First-principles data

Compound; Space group; Case; Functional; Remark; Result; observed
MgSnPAs (010) surface; Cc; 4.2 Å thick; HSE06; -; electron affinity 3.9 eV; -
Co₃Ni (111) surface; Pm3̄m; 4.0 Å thick; LDA; doubtful; magnetic moment 1.4 μB per atom; -
ordered Mg₀.₅Zn₀.₅Te (110) surface; I4̄2d; 20.0 Å thick; r²SCAN; -; surface energy 0.3 J/m²; -
Na3Sn2F6Cl; R-3c; Ca substituting for Na (site 2 of 2), 1 in 6; TPSSh; doubtful: the cells may be in different spin or electronic states, so their differences needn't come from the stated change; "theoretical widest gap near the Fermi level 1.951 eV; net spin moment of the cell 0.000 μB; largest spin moment on one atom 0.000 μB"; undoped Na3Sn2F6Cl (R-3c): optical gap 3.88 eV (UV-vis-NIR diffuse reflectance edge)
6H-SiC; P6₃mc; Ir_Si defect (site 2 of 3), substitution level 1/24; r²SCAN; doubtful; "net spin moment of the cell 0.500 μB; largest spin moment on one atom 0.142 μB"; -
CuNi₂GeO₆; R3; -; PBEsol+DMFT; -; "largest lasting moment of a d shell in the paramagnet 1.766 μB; largest instantaneous moment of a d shell 1.846 μB"; -
MgCdSTe; I212121; As substituting for S, 1 in 8; r2SCAN+D3(BJ); -; "theoretical widest gap near the Fermi level 1.068 eV; theoretical gap between filled and empty levels 0.342 eV"; -
Sc₃SeS₂; Immm; -; MGGAC; -; density of states within about 0.2 eV of the Fermi level 0.520 states/eV per atom; -
CaPd₄Ga₂Al (101̄0) surface; R3̄m; 3.7 Å thick; HSE06; -; work function 3.4 eV; -
CaHg₂; P6/mmm; -; HSE06; -; theoretical band gap 0.0 eV; -
Li2YLuS4; I-4m2; -; GGA-PBEsol; -; "density 4.362 g/cm³; mean distance to the nearest neighbour 2.656 Å; lattice constant a 5.330 Å; lattice constant c 10.88 Å; mean distance from Lu to its 6 nearest neighbours 2.657 Å; mean distance from Y to its 6 nearest neighbours 2.677 Å"; -
Al₂₇Cu₂Ni₁₆; R3m; far configuration; GGA-PBEsol; -; "density of states within about 0.4 eV of the Fermi level 0.257 states/eV per atom; interaction energy of the pair (negative for attraction) -0.004 eV"; -